1. wurtzite aluminum nitride, uniaxial [11$\bar{2}$0] strain of -0.75%: PBE+D3 energy relative to the unstrained structure 0.610 meV per atom, uniaxial stress σ (positive in tension) -2.506 GPa
2. 3C-silicon carbide, at 2 GPa: GFN1-xTB (tight binding) cell volume per atom 11 A^3/atom; vs lab value: SiC (F-43m) at ambient pressure: volume 10.35 Å³/atom (diffraction)
3. half-Heusler TiPdGe: HSE06 computed direct band gap 2.057 eV
4. ZrW$_{3}$N$_{4}$ in Pm$\bar{3}$m: GGA-PBEsol bulk modulus B$_{0}$ 354 GPa